First-principles data

With HSE06, we obtain for potassium lithium copper phosphide (KLi2Cu3P2) (space group R-3m) a volume of 18 Å³ per atom. With r²SCAN, we obtain for intermetallic Sc3Cu2Zn (space group P4/mmm) (+1% uniaxial strain along [110]) (remark: without LO-TO splitting) a highest zone-center phonon frequency of 241 cm⁻¹. Calculations on intermetallic BaCaLa2Au (space group P4/mmm) with HSE06 yield a computed band gap of 0.0 eV. Calculations on HgCd4S4Se (space group R3m) with optB86b-vdW yield a mean electron effective mass of 0.05 electron masses. With r²SCAN, we obtain for potassium scandium iron oxide (KSc2FeO6) (space group R-3) a lowest optical phonon at the zone centre (negative if imaginary) of 33.80 cm⁻¹. With PBEsol, we obtain for CsRbSb2STe3 (space group P1) a longitudinal speed of sound in a polycrystal of 1.959 km/s, a transverse speed of sound in a polycrystal of 1.051 km/s and an elastic Debye temperature of 102.1 K. With PBEsol, we obtain for bismuth tungsten oxide (Bi2WO6) (space group Aea2) a volume of 14 Å³ per atom. In the lab, Bi2WO6 (Pca21) shows a volume of 13.55 Å³/atom (diffraction). Calculations on intermetallic BaPt2Ga2 (space group I4/mmm) (on the lattice of BaAu2Ga2) with LDA yield a density of states within about 0.2 eV of the Fermi level of 0.549 states/eV per atom. Calculations on BaLi2GeO4 (space group I-42m) with HSE06 yield a computed smallest direct gap of 5.694 eV. With TASK, we obtain for PdSiS3 (space group C2/m) (-1.5% uniaxial strain along [010]) a computed smallest direct gap of 1.812 eV. With PET-OMAD-S (machine-learned potential), we obtain for chalcopyrite CdGeAs2 (space group I-42d) (+2.4% shear strain between [001] and [110]) (remark: without LO-TO splitting) a highest zone-center phonon frequency of 259 cm⁻¹. Experimentally, unstrained CdGeAs2 (I-42d) has a highest zone-centre phonon of 273.7 cm⁻¹ (room-temperature micro-Raman). Calculations on Ta2Ti2GeSi (space group P4mm) (+2.25% shear strain between [110] and [001]) with r²SCAN yield a density of states within about 0.2 eV of the Fermi level of 0.511 states/eV per atom, an energy relative to the unstrained cell of 1.893 meV/atom and a shear stress of 1.687 GPa. With PBEsol, we obtain for strontium indium oxide (Sr3InO) (space group Pm-3m) (on the lattice of Ba3InO) a density of states within about 0.2 eV of the Fermi level of 0.864 states/eV per atom. Calculations on Pb2SnSSe2 (space group P-3m1) (+2% biaxial strain in the (10-10) plane, other dimensions held) with PET-MAD-S 1.6 (machine-learned potential) (remark: without LO-TO splitting) yield a highest zone-center phonon frequency of 183 cm⁻¹. With r²SCAN, we obtain for scandium niobium oxide (Sc5Nb2O12) (space group C2/m) (-1.5% biaxial strain in the (100) plane) a density of states within about 0.4 eV of the Fermi level of 0.057 states/eV per atom, an energy relative to the unstrained cell of 4.582 meV/atom and a mean in-plane stress, positive in tension of -4.423 GPa. With SevenNet-0 (machine-learned potential), we obtain for cesium palladium iodide (CsPdI3) (space group C2/m) (remark: doubtful: it relaxed to a cell whose proportions differ from the given one's by over 8%) a volume of 49 Å³ per atom.